First-principles data

ordered YGa2Sc0.5Al0.5N4 (Amm2) by PET-OMAD-S (machine-learned potential) → atomic volume 13.0 Å³/atom
yttrium scandate (R-3) by DFT-r2SCAN → atomic volume 13.0 Å³/atom
gallium arsenide (P4_2/mnm) by DFT-r2SCAN → atomic volume 24.0 Å³/atom; vs experiment: GaAs (F-43m): volume 22.59 Å³/atom (diffraction)
NaCrF6 (Fm-3m) by SevenNet-l3i5 (machine-learned potential) → atomic volume 17.7 Å³/atom